Computed values

When ordered Cd0.5Zn0.5O [Pmc2_1, No. 26] (uniaxial strain ∥ [001]: +1%) is calculated with LDA, the average volume per atom is 13.5 Å³/atom.
We ran PBEsol on CSi7 [Cm, No. 8] (+0.75% (001) biaxial strain) and found that its average volume per atom is 17.3 Å³/atom.
When ordered Ta0.5Nb0.5As0.5P0.5 [Imm2, No. 44] (-1.5% (001) biaxial strain) is calculated with PBE, the average volume per atom is 16.6 Å³/atom.
We ran EAM (force field) on L11 NiCu [R-3m, No. 166] and found that its average volume per atom is 11.4 Å³/atom.
We ran PET-MAD-S 1.6 (machine-learned potential) on titanium dioxide (TiO2) [P1, No. 1] and found that its average volume per atom is 25.2 Å³/atom. As measured, TiO2 (P42/mnm) has a volume of 10.41 Å³/atom (diffraction).
When zinc-blende cadmium sulfide [F-43m, No. 216] is calculated with PBE, the average volume per atom is 25.9 Å³/atom. Experiment gives it a volume of 24.81 Å³/atom (diffraction).
When ordered Hg0.5Zn0.5S [P3m1, No. 156] (+2% (11-20) biaxial strain) is calculated with PBEsol, the average volume per atom is 22.6 Å³/atom.
We ran SevenNet-0 (machine-learned potential) on ordered Mg0.5Zn0.5S0.5Se0.5 [P3m1, No. 156] (under an applied pressure of 1.5 GPa) and found that its average volume per atom is 22.8 Å³/atom.
When InGaP2 [P3m1] is calculated with SevenNet-0+D3(BJ) (machine-learned potential), the average volume per atom is 22.8 Å³/atom.
When α-gallium oxide is calculated with PBEsol, the average volume per atom is 9.7 Å³/atom. When Ga2O3 (C2/m) is measured, the volume is 10.44 Å³/atom (273 K, diffraction).
We ran PBE on ordered Rb0.5Li0.5TaO3 [Amm2, No. 38] (-2% (001) biaxial strain) and found that its average volume per atom is 12.8 Å³/atom.
We ran PET-MAD-S 1.6 (machine-learned potential) on CSi3 [C2/m, No. 12] and found that its average volume per atom is 14.6 Å³/atom.